Computed values

| Crystal | Symmetry | Functional | Net moment [μB per atom] | measured |
|---|---|---|---|---|
| VFePd6 | P4/mmm | r2SCAN | 0.7 | - |
| TlCu2(SeO3)2 | P-1 | r2SCAN | 0.1 | - |
| VMoFe2 | P4/mmm | r2SCAN | 0.8 | - |
| intermetallic YCo4Al | F-43m | r2SCAN | 1.0 | YCo4Al (alloy, P6/mmm): saturation moment per atom 0.7 μB (4 K, magnetisation to 9 T) |